Formula  Symmetry  Case  Method  Remark  Result  expt.
Mg16AuZr7O32  P-1  -  HSE06  -  theoretical band gap 2.15 eV  -
HfInB  No. 187  -  r²SCAN+rVV10  -  enthalpy of formation -0.63 eV atom⁻¹  -
ordered GeSe₀.₈₇₅S₀.₁₂₅  No. 9  (001) slab  r²SCAN+rVV10  -  specific surface energy 0.21 J m-2  -
NaY7Ag2Si6As4  R3m  -  r²SCAN  -  net magnetic moment μ 0.00 Bohr magnetons per atom  -
CdSe₂O₅  No. 15  -  DD-r²SCANH with spin-orbit coupling  -  theoretical band gap 5.78 eV  -
MgZnAlO₂(BO₃)  No. 55  (201) slab  PBEsol  -  specific surface energy 1.05 J m-2  -
Ac2CoO4  I4/mmm  -  r²SCAN  -  enthalpy of formation -2.87 eV atom⁻¹  -
bismuth tetratitanate  No. 15  (100) slab  r²SCAN+rVV10  -  electron affinity Eea calculated with a semilocal XC functional 3.86 eV; IE (semilocal DFT) 6.40 eV  -
LiPaO₃  No. 20  -  r²SCAN+rVV10  -  density 8.33 g cm⁻³; formation energy ΔEcp relative to the most competing phases 95 meV atom⁻¹; cohesion energy 6.76 eV atom⁻¹  -
GeAs4Te7  P-3m1  -  the study of doping limits (r²SCAN+rVV10, against HSE06's band edges)  -  n-type Fermi-level pinning position below the conduction band edge 0.55 eV; p-type Fermi-level pinning energy above the valence-band maximum -0.02 eV  -
BiAlTe₃  No. 11  -  HSE06  -  theoretical minimum direct band gap 1.09 eV; theoretical fundamental gap including spin–orbit effects 0.44 eV  -
HfNb₃C₃  No. 214  -  r²SCAN  -  volume 13.0 Å³/atom  -
Er₂UPt₉  No. 123  -  r²SCAN  -  volume 17.1 Å³/atom  -
Pb₃TiO₅  No. 26  -  r²SCAN  -  density 8.25 g cm⁻³; formation energy ΔEcp relative to the most competing phases 21 meV atom⁻¹; cohesion energy 4.98 eV atom⁻¹  -
barium cuprate  No. 131  -  r²SCAN+U  -  B0 113 GPa  BaCuO2 (Im-3m): bulk modulus 114 GPa
Ni₄Cu₇Ga  No. 173  (0001) slab  r²SCAN  on the NiCuGa side of (0001), with the saddle 0.18 eV below the gas  r2SCAN E_act for surface dissociation of H₂ (gas-phase initial state) 0 eV  -
Ca₂Hg₂N  No. 166  point defect V_{N} (q = 0)  r²SCAN+rVV10  -  net magnetic moment of the vacancy supercell relative to the pristine supercell 0.00 μB  -
Zr₂TaGa  No. 225  -  r²SCAN  -  volume 19.6 Å³/atom  -
C5A3 (pentacalcium trialuminate)  -  -  r²SCAN  -  volume 12.7 Å³/atom  volume 12.70 Å³/atom (diffraction)
ScZr₁₁N₁₆  No. 8  -  r²SCAN  -  G-modulus 106 GPa; Young's modulus (Y) 268 GPa  -
KBi3O3SIF  P21/m  -  HSE06  -  theoretical band gap 1.53 eV  -
FeAsO4  P3121  -  HSE06  -  theoretical band gap 4.48 eV  -
LuCuO₂  No. 194  -  DD-r²SCANH with spin-orbit coupling  -  theoretical band gap 4.51 eV  -
NbMo2O8F  P21/m  (001) surface  r²SCAN+rVV10  -  IE (semilocal DFT) 8.96 eV; electron affinity Eea calculated with a semilocal XC functional 6.25 eV  -
Mn₅CdSb₃  No. 129  -  r²SCAN  the magnetic order is undecided  net magnetic moment μ 0.24 Bohr magnetons per atom  -
Zn₉Mn₉N₁₇  No. 156  -  r²SCAN  -  volume 10.1 Å³/atom  -
NbO  Pm-3m  -  r²SCAN  -  enthalpy of formation -2.22 eV atom⁻¹  formation enthalpy -406.95 kJ/mol
NaY₄GaS₄  No. 87  -  PBEsol  -  volume 21.6 Å³/atom  -
Sc₂Fe₂RuAl  No. 63  (110) slab  r²SCAN  -  specific surface energy 1.98 J m-2  -
MgBeGeO₄  No. 62  (111) slab  r²SCAN  -  specific surface energy 1.57 J m-2  -
ZnIn2SnN4  I-42m  -  r²SCAN+rVV10  -  net magnetic moment μ 0.00 Bohr magnetons per atom  -
NiPd₄  No. 87  -  r²SCAN  -  net magnetic moment μ 0.49 Bohr magnetons per atom  -